Compound; Symmetry; Case; Functional; Result; experiment
AgTiTe2; P3m1; -; r2SCAN meta-GGA; formation enthalpy -0.48 eV/atom; -
NaZr2CH2; P-3m1; -; r2SCAN+rVV10; magnetic moment 0.00 μB/atom; -
Sb32O47Se; P1; -; r2SCANh; formation enthalpy -1.34 eV/atom; -
Cu2BaO2(103) slab; I41/amd; -; r2SCAN meta-GGA; surface formation energy 0.73 J/m²; -
NiZn2; P-62m; -; r2SCAN meta-GGA; "rigidity modulus 43 GPa; Young's modulus 118 GPa"; -
Fe3O2(BO3); P2/m; -; r2SCAN+U; bulk modulus B0 175 GPa; -
K16Hg5Te8; P4/mmm; (101) surface; r2SCAN meta-GGA; surface formation energy 0.24 J/m²; -
Sn4In2Fe4Mn2Sc(001) slab; Cmmm; -; r2SCAN meta-GGA; workfunction 4.55 eV; -
ZnYAsO; R-3m; -; r2SCAN+rVV10; "theoretical density 5.92 g/cc; decomposition energy ΔEd (compound minus competing phases) 12 meV/atom; energy of cohesion 5.03 eV/atom"; -
Na7CuMo4O16; P2/m; (001) surface; r2SCAN meta-GGA; VBM depth below vacuum 4.28 eV; -
CdCu2SiSe4; I-42m; -; r2SCAN meta-GGA; volume per atom 22.4 Å3/atom; -
Sr3Al3Ge2SbO14; P321; -; r2SCAN meta-GGA; formation enthalpy -2.77 eV/atom; -
GaCu2Ca2(211) slab; Immm; -; DFT (PBEsol); surface formation energy 0.92 J/m²; -
TlCdHgNbZr4B8; P3m1; -; r2SCAN meta-GGA; volume per atom 13.5 Å3/atom; -
La12OCl34; Pm; -; r2SCAN+U, at the ground state's structure; estimated energy of the trivalent cerium 5d state below the bottom of the conduction band 1.07 eV; -
Zn16(O2)2(OH)15F13; P1; (1-10) surface; r2SCAN meta-GGA; surface formation energy 0.52 J/m²; -
NbS3-HP; P21/m; (20-3) surface; r2SCAN+rVV10; surface formation energy 0.31 J/m²; -
PbHfB2O6; R-3; -; r2SCAN meta-GGA; "theoretical density 6.80 g/cc; decomposition energy ΔEd (compound minus competing phases) -4 meV/atom; energy of cohesion 6.59 eV/atom"; -
AlGeS3; R-3; -; r2SCAN+rVV10; computed E_gap 2.24 eV; -
ordered Rb1.875Li0.125AgTbCl6; R3m; nonmagnetic calculation; r2SCAN+rVV10; theoretical density 3.60 g/cc; -
ScMn2SbO6; P1; -; r2SCAN+U; "largest atomic magnetic moment 4.19 μB; magnetic polarization J 0.00 T; energy of the lowest non-ferromagnetic order relative to the ferromagnetic state -13 meV per magnetic atom"; ScMn2SbO6 (R3): ordered moment = 4.62 μB (for Mn, 4 K, neutron powder diffraction)
VCuF6; P-1; -; r2SCAN meta-GGA; formation enthalpy -2.67 eV/atom; -
HfCu2I6; P-3; -; r2SCAN+rVV10; magnetic moment 0.00 μB/atom; -
HfSc3MnLiTe8; R3m; -; r2SCAN meta-GGA; volume per atom 30.8 Å3/atom; -
Al7Sb3Te7; R3; -; r2SCAN+rVV10; volume per atom 32.8 Å3/atom; -
TaZr2HfRa4O12; P4/mmm; -; r2SCAN meta-GGA; "theoretical density 9.10 g/cc; decomposition energy ΔEd (compound minus competing phases) 17 meV/atom; energy of cohesion 6.69 eV/atom; DOS(EF) 0.17 per eV per atom"; -
Rh2YB2(111) slab; Fddd; -; r2SCAN meta-GGA; workfunction 3.41 eV; -
TiGe2O6; P-31m; -; HSE06 hybrid DFT; "computed minimum vertical gap between the valence and conduction bands 4.18 eV; bandgap calculated with spin–orbit coupling (SOC) 3.80 eV; theoretical density 5.61 g/cc; decomposition energy ΔEd (compound minus competing phases) 81 meV/atom"; -
Ta2Al2FeMn3N8; Pc; neutral Vac_Ta, Ta-rich limit; r2SCAN meta-GGA; formation enthalpy 4.76 eV; -
ordered W1.5Mo1.5Te4; R3; -; r2SCAN+rVV10; magnetic moment 0.00 μB/atom; -
Sr2Th3CSb3; P63/mcm; -; r2SCAN meta-GGA; bulk modulus B0 61 GPa; -
ordered MoTe1.5Se0.5; R3m; -; r2SCAN+rVV10; bulk modulus B0 42 GPa; -